Compound, Symmetry, System, Method, Remark, Result, experiment
YOs2B2, Fddd, -, r²SCAN, -, density 11.21 g/cm³; energy above competing phases -44 meV/atom; cohesive energy 7.05 eV/atom; states at Fermi level 0.30 per eV per atom, -
vacant triply coordinated oxygen site next to a single Y atom in HfO₂ with Δμ(O) set to −2 eV, -, -, "VASP (HSE06 single points, Freysoldt)", -, depth of the first electron 1.94 eV; relaxation energy of the first electron 1.18 eV; binding energy 0.802 eV, -
"SnS with 10% SnSe, doped with 10^17.8 cm⁻³ Na, grown at 300 °C with anion share 0.85", -, -, our DFT code (r2SCAN), an upper limit, log10 of the compensating charge per cm³ 12, -
(100)-oriented Th₃P₄ surface, I4̄3d, -, r²SCAN, may be polar, surface energy 1.29 J/m2, -
LiPdH, P4/mmm, -, r²SCAN, -, formation energy -0.40 eV/atom, -
"GaAs with 30% AlAs, doped with 10^19.8 cm⁻³ Be and 10^19.45 cm⁻³ Te, grown at 900 °C with anion share 0.64", -, -, VASP (PBEsol with hybrid band edges), -, log10 of the holes per cm³ 19.38; log10 of the solubility per cm³ 20.31; supersaturation -0.182 eV, -
"Al3InAs4 on Al3GaAs2Sb2 at +1% strain, anion first", -, -, PBEsol, -, size of the barrier's strain 3.29 %, -
HfSnO₃, R3̄, -, vdW-DF-cx, -, volume 17.0 Å³/atom, -
MgOsSi, Pnma, -, PBEsol, -, formation energy -0.26 eV/atom, -
ZSM-22-type SiGeO₄ (TON) with 12 CF₂ linkages, -, -, r2SCAN-D4, -, binding of H2O 22.5 kJ/mol; density 2.84 g/cm³, -
rhombohedral double perovskite Ba₂BiSbO₆, -, -, r²SCAN, -, volume 15.7 Å³/atom, volume 15.66 Å³/atom (diffraction)
"Si with 20% Ge, doped with 10^20 cm⁻³ Ga, grown at 900 °C", -, -, "HSE (25% exact exchange in Si, 33% in Ge) defect energies with mass action", -, log10 of the holes per cm³ 20.00; log10 of the solubility per cm³ 19.83; supersaturation 0.0824 eV, -
"GaP doped to 10^17.7 cm⁻³ with beryllium, grown at 850 °C in 10^−1 bar of hydrogen with the anion chemical potential a fraction 0.45 of the way from the anion-poor to the anion-rich limit, and subsequently annealed at 550 °C", -, -, our DFT code (r2SCAN), -, log10 of the holes per cm³ 17.64; acceptor level 0.0392 eV; supersaturation -1.05 eV, -
Zr₄Nb₃C₃N₅, Cm, -, r²SCAN, -, volume 12.4 Å³/atom, -
"GaP with 8% AlP, doped with 10^18.25 cm⁻³ Be, grown at 850 °C with anion share 0.5", -, -, HSE (33% exact exchange) defect energies in mass action, -, log10 of the holes per cm³ 18.13; log10 of the compensating charge per cm³ 14.82; supersaturation -0.304 eV, -
TaTeF₂, Immm, -, HSE06+D3, -, formation energy -1.98 eV/atom, -
Ba₃Al₂Si₂H₄, R3̄m, -, r2SCAN+rVV10, -, density 3.83 g/cm³; cohesive energy 3.55 eV/atom, -
Mo₅N₆, P6₃/mcm, -, r²SCAN, -, formation energy -0.47 eV/atom, -
Zr2Bi2H, P-4m2, -, r2SCAN+rVV10, -, density 9.39 g/cm³; cohesive energy 4.37 eV/atom; states at Fermi level 0.281 per eV per atom, -
(0001)-oriented C14 Laves phase ScTc₂ surface, -, -, PBE, -, work function 3.00 eV, -
AlHF₂, C2/c, -, r2SCAN+rVV10, -, formation energy -2.60 eV/atom, -
Ta₂CAs, P6₃/mmc, -, r²SCAN, -, volume 14.2 Å³/atom, -
PbHfO4, P2/c, (11-1) surface, r2SCAN+rVV10, -, surface energy 1.33 J/m2, -
NaSbF₆, Fm3̄m, -, r²SCAN, -, net magnetic moment 0.00 μB/atom, -